Calculated properties

Formula; Space group; System; Functional; Remark; Result; experimental value
ordered Zr0.8Ti0.2N; R-3m, #166; -; DFT (PBEsol); -; enthalpy of formation -1.94 eV atom⁻¹; -
ilmenite-type MgSnO3(11-20) slab; -; d_slab = 10.7 Å; CHGNet 0.3.0 (machine-learned potential); -; specific surface energy 1.17 J m-2; -
ordered CsCaBr2.5Cl0.5; I4/mmm, #139; -; DFT (PBE); -; "mean electronic dielectric constant ε∞ 2.933; static refractive index n(0) averaged over directions 1.713; optical birefringence (extraordinary minus ordinary) -0.011"; -
D0a TaNi3; -; Hf_Ta defect, 1 in every 8 substituted; PET-OMat-S (machine-learned potential); -; substitution energy E_sub -0.45 eV; -
Sb2S3; Pnma, #62; two-dimensional (2D) nanosheet, 1-layer-thick film; PBE+D3(BJ); -; CBM effective mass 0.20 m₀; -
ordered MgHf0.5Ti0.5O3; R3m, #160; -; DFT (PBE); -; enthalpy of formation -2.77 eV atom⁻¹; -
skippenite (Bi2Se2Te); R-3m; sheet, 3 layers; DFT (PBE); -; electron affinity 4.81 eV; -
GaB3As3Sb; Pmm2, #25; B_As^0 defect (site 2 of 3), 32-atom supercell, referenced to the pure elements; DFT (PBE); doubtful: it includes the strain energy of another functional's geometry; ΔEf 0.48 eV; -
hexagonal close-packed Li; -; -; DFT (PBEsol); -; "N(E) within ~0.2 eV of EF 0.492 states/eV per atom; average band velocity magnitude at EF 7.659 10⁵ m/s"; -
K8LiAlP4; C2/m, #12; -; DFT (PBE); -; "unit cell dimension a 18.23 Å; unit-cell parameter b 5.680 Å; cell parameter along the c axis 9.887 Å; conventional unit cell angle β 99.79 deg"; -
ordered PbS0.5Se0.5(110) slab; P4mm, #99; d_slab = 12.3 Å; HSE06@PBE; -; calculated band gap 1.67 eV; bulk PbS0.5Se0.5 (alloy, Fm-3m): band gap 0.33 eV (300 K)
CdBeSeTe(11-20) slab; P3m1, #156; d_slab = 12.5 Å; r2SCAN+rVV10; -; specific surface energy 0.40 J m-2; -
chalcopyrite AgGaSe2(110) slab; -; d_slab = 4.3 Å; HSE06@PBE; -; VBM depth below vacuum 6.69 eV; -
ordered Sn0.5Si0.5Ge4C; Cm, #8; -; PET-OMat-S (machine-learned potential); -; "GH 46.96 GPa; E_Hill 115.4 GPa; highest zone-center phonon frequency of the computed cell 699.3 cm-1; ν (Hill average) 0.229; Vickers hardness predicted by an empirical model 7.091 GPa; vL (polycrystal) 5.086 km/s"; -
CuInTe2; P-4m2; sheet, 2 layers; r2SCAN+D3(BJ); -; electron affinity 3.89 eV; -
TiVO4(100) slab; I-4m2, #119; d_slab = 3.8 Å; DFT (PBE); -; total magnetic moment per atom 0.14 μB/atom; -
TaNbSe5; P2/m; -; DFT (PBEsol); -; volume 28.0 A^3/atom; -
Mn6MgInC2; Fm-3m, #225; -; PET-OMat-S (machine-learned potential); -; "S-wave velocity of the polycrystalline material 3.070 km/s; Debye temperature from elastic wave velocities 444.4 K"; -
TiAlN2(11-20) slab; P3m1, #156; d_slab = 4.7 Å; DFT (PBEsol); -; N(E) within ~0.2 eV of EF 0.442 states/eV per atom; -
ordered ZnSe0.5Te0.5; P2, #3; -; Stillinger-Weber (force field); doubtful: it relaxed to a cell whose proportions differ from the given one's by over 8%; "GH 24.77 GPa; E_Hill 68.24 GPa; ν (Hill average) 0.378; vL (polycrystal) 4.671 km/s; S-wave velocity of the polycrystalline material 2.072 km/s; Debye temperature from elastic wave velocities 240.4 K"; -
ordered Hf0.5Zr0.5Mo2; F-43m, #216; zirconium-site vanadium, 1 in every 4 substituted; optB88-vdW; doubtful: it includes the strain energy of another functional's geometry; substitution energy E_sub 1.56 eV; -
WSiGe(010) slab; Pmmn, #59; d_slab = 4.0 Å; DFT (PBE); -; N(E) within ~0.2 eV of EF 1.130 states/eV per atom; -
ordered Ge0.1Si0.9; R3m, #160; v_Si^0 defect (site 8 of 9), Ge-rich limit, 30-atom supercell; SevenNet-l3i5 (machine-learned potential); -; ΔEf 1.76 eV; -
epsilon-Ag3Sn; Pmmn; (100) surface, 4.9 Å film; DFT (PBE); -; specific surface energy 0.60 J m-2; -